DFT results

Calculations on AlKRbF5 in Pmmm (+1.5% shear strain between [010] and [100]) with DD-RSH-CAM+SOC yield a calculated smallest direct gap of 13.51 eV.
Calculations on chalcopyrite CdGeP2 (+1% biaxial strain in the (001) plane, other dimensions held) with PBE0 yield a calculated smallest direct gap of 2.180 eV, an energy relative to the unstrained cell of 2.339 meV/atom and a mean in-plane stress, positive in tension of 1.636 GPa. Experiment gives unstrained CdGeP2 (chalcopyrite, I-42d) a band gap of 1.72 eV (298 K, direct).
Calculations on SiSe2 in Ibam (at 6 GPa) with LDA yield a calculated smallest direct gap of 1.310 eV.
With HSE06, we obtain for HfSc2SrO6 in P-3m1 a calculated smallest direct gap of 4.878 eV.
With HSE06, we obtain for ordered ZnSe0.25S0.5Te0.25 in I-4 (-2% biaxial strain in the (100) plane) a calculated smallest direct gap of 2.566 eV.
Calculations on Bi4O7 in P-1 (-3% biaxial strain in the (100) plane) with DD-r2SCANH yield a calculated smallest direct gap of 2.679 eV. As measured, unstrained Bi4O7 (P-1) has a band gap of 1.82 eV (powder, UV-vis diffuse reflectance).
Calculations on TiZnF6 in R-3 with mTASK yield a calculated smallest direct gap of 5.327 eV.
Calculations on Ge3O4 in P21/c with HSE06 yield a calculated smallest direct gap of 3.472 eV.
Calculations on zinc-blende SiGe in F-43m (at 6 GPa) with TASK yield a calculated smallest direct gap of 2.864 eV.
Calculations on Na3AuI2 in I4/mmm with r2SCAN yield a calculated smallest direct gap of 3.270 eV.
With M08-SO, we obtain for In3ScTe6 in R3 a calculated smallest direct gap of 2.031 eV.
Calculations on VGaO4 in Cmcm with HSE06 yield a calculated smallest direct gap of 4.845 eV.
With HSE06, we obtain for ZrIrSb in F-43m a calculated smallest direct gap of 2.454 eV. Measurements on it find a smallest direct gap of 1.9 eV (powder, diffuse reflectance).
Calculations on YAl3N4 in R3m with HSE06 yield a calculated smallest direct gap of 3.966 eV.
Calculations on Sc3BiSeTe5 in Cm (+1% biaxial strain in the (100) plane) with HSE06 yield a calculated smallest direct gap of 1.380 eV.
With vdW-DF-cx, we obtain for Sr2LuPO6 in Fm-3m (started as R-3) a calculated smallest direct gap of 4.780 eV.
With BLYP, we obtain for Zn4O3S in I-42m a calculated smallest direct gap of 0.984 eV.
With evGW@r2SCAN, we obtain for AlRbSe2 in I4/mcm a calculated smallest direct gap of 4.996 eV.
With B3PW91, we obtain for Al3NP2 in C222 a calculated smallest direct gap of 1.516 eV.
With r2SCAN+D3(BJ)-ATM, we obtain for YKS2 in R-3m (+2% biaxial strain in the (11-20) plane) a calculated smallest direct gap of 3.343 eV.
Calculations on Al2Ga3YN6 in P-4m2 (on the lattice of ScGa3Al2N6) with HSE06 yield a calculated smallest direct gap of 3.082 eV.
With HSE06, we obtain for Ag2SiTeO6 in R3 a calculated smallest direct gap of 2.489 eV.
Calculations on ordered SrS0.5Se0.5 in P4/mmm (-2.25% biaxial strain in the (110) plane, other dimensions held) with RS-DDH yield a calculated smallest direct gap of 3.483 eV.
With HSE06, we obtain for hexagonal perovskite Ta4Ba5O15 (+3% biaxial strain in the (0001) plane) a calculated smallest direct gap of 4.359 eV.
With QSGW, we obtain for PbTl2HgCl4 in C2/m (-3% biaxial strain in the (100) plane) a calculated smallest direct gap of 4.293 eV.
Calculations on Sc2InAlN4 in Pm (+2% uniaxial strain along [010]) with DSH yield a calculated smallest direct gap of 3.598 eV.
With HSE06, we obtain for SnBrI in C2/m (on the lattice of PbBrI) a calculated smallest direct gap of 2.644 eV.
Calculations on ZrSe2Br2 in C2/m (-3.6% biaxial strain in the (001) plane) with HSE06+D3 yield a calculated smallest direct gap of 2.162 eV, an energy relative to the unstrained cell of 21.15 meV/atom and a mean in-plane stress, positive in tension of -3.418 GPa.
Calculations on ordered In0.2Ga0.8N in Imm2 with LDA yield a calculated smallest direct gap of 0.996 eV. In experiments on In0.2Ga0.8N (alloy, P63mc), the band gap is 2.4 eV (film, 298 K, n-type, corrected for Fermi energy using interpolated electron mass, resonant Raman scattering).
Calculations on monoclinic Ga2O3 (at 5 GPa) with HSE06 yield a calculated smallest direct gap of 4.358 eV. Experimentally, Ga2O3 (β, C2/m) at ambient pressure has a smallest direct gap of 4.9 eV (ARPES).
Calculations on delafossite CuGaO2 in R-3m (+1% biaxial strain in the (10-10) plane, other dimensions held) with HSE06 yield a calculated smallest direct gap of 3.628 eV, an energy relative to the unstrained cell of 3.176 meV/atom and a mean in-plane stress, positive in tension of 4.514 GPa. As measured, unstrained CuGaO2 (Pna21) has a band gap of 1.47 eV (powder, diffuse reflectance absorption edge).
Calculations on ZB GaAs (+3.6% uniaxial strain along [111]) with HSE06 yield a calculated smallest direct gap of 1.024 eV, an energy relative to the unstrained cell of 12.37 meV/atom and a uniaxial stress, positive in tension of 4.856 GPa. Experiment gives unstrained GaAs (zincblende, F-43m) a band gap of 1.42 eV (298 K).